Computed values

PBE gives Re2SSe3 [No. 187] a D(E) averaged from about 0.4 eV below to about 0.4 eV above E_F of 0.681 states/eV per atom.

r²SCAN gives PdNi7Ge4Si4 [Pm] (+1.6% uniaxial strain along [001], other dimensions held) a D(E) averaged from about 0.4 eV below to about 0.4 eV above E_F of 0.302 states/eV per atom, a strain energy per atom of 2.220 meV per atom and a stress along the uniaxial loading direction (positive for tension) of 3.271 GPa.

LDA gives ZnCdCuO3 [No. 99] a D(E) averaged from about 0.4 eV below to about 0.4 eV above E_F of 0.316 states/eV per atom and a maximum site-projected spin moment of 0.000 Bohr magnetons.

PBEsol gives Fe13Sn3 [Pm-3m] a D(E) averaged from about 0.4 eV below to about 0.4 eV above E_F of 0.887 states/eV per atom, a near-E_F spin polarization of -25.46 % and a maximum site-projected spin moment of 2.625 Bohr magnetons.

PBE+D3(BJ) gives Mo2VReS8 [P-6m2] (+2% biaxial strain in the (0001) plane, other dimensions held) a D(E) averaged from about 0.4 eV below to about 0.4 eV above E_F of 0.335 states/eV per atom, a maximum site-projected spin moment of 0.622 Bohr magnetons, a strain energy per atom of 8.271 meV per atom and an average in-plane stress (tensile positive) of 4.098 GPa.

PW91 predicts that Ti5Sn3 [No. 193] (-1.2% biaxial strain in the (0001) plane) has a D(E) averaged from about 0.4 eV below to about 0.4 eV above E_F of 0.962 states/eV per atom.

PBEsol predicts that YCo4B [No. 191] (spins ferromagnetic) has a D(E) averaged from about 0.4 eV below to about 0.4 eV above E_F of 1.135 states/eV per atom, a near-E_F spin polarization of -52.86 % and a maximum site-projected spin moment of 1.564 Bohr magnetons. When YCo4B (P6/mmm) is measured, the ordered moment is 0.6 μB (powder, for Co, neutron diffraction).

PBEsol gives KCo2Zn9 [P6/mmm] (at 6 GPa) a D(E) averaged from about 0.4 eV below to about 0.4 eV above E_F of 0.660 states/eV per atom.

PBE gives Zr5WN6 [No. 12] a D(E) averaged from about 0.4 eV below to about 0.4 eV above E_F of 0.372 states/eV per atom.

PBE gives Zr2Nb6C3N5 [No. 156] (-1.5% biaxial strain in the (0001) plane) a D(E) averaged from about 0.4 eV below to about 0.4 eV above E_F of 0.496 states/eV per atom, a strain energy per atom of 8.367 meV per atom and an average in-plane stress (tensile positive) of -7.846 GPa.

SCAN predicts that CrRe2O9 [No. 123] has a D(E) averaged from about 0.4 eV below to about 0.4 eV above E_F of 0.231 states/eV per atom.

PBE+D3 predicts that SnZnS2 [P4mm] (at 2 GPa) (remark: doubtful) has a D(E) averaged from about 0.4 eV below to about 0.4 eV above E_F of 0.202 states/eV per atom.

PBEsol gives Ta2NbN3 [No. 189] (+1% uniaxial strain along [0001]) a D(E) averaged from about 0.4 eV below to about 0.4 eV above E_F of 0.112 states/eV per atom, a strain energy per atom of 2.094 meV per atom and a stress along the uniaxial loading direction (positive for tension) of 5.980 GPa.

PBEsol predicts that TiTa2NbAl8 [No. 44] has a D(E) averaged from about 0.4 eV below to about 0.4 eV above E_F of 0.459 states/eV per atom.

RPBE gives Ni2Zn3Si [No. 227] (at 9 GPa) (remark: doubtful) a D(E) averaged from about 0.4 eV below to about 0.4 eV above E_F of 0.298 states/eV per atom.

PBE predicts that HgSb [No. 61] has a D(E) averaged from about 0.4 eV below to about 0.4 eV above E_F of 0.132 states/eV per atom.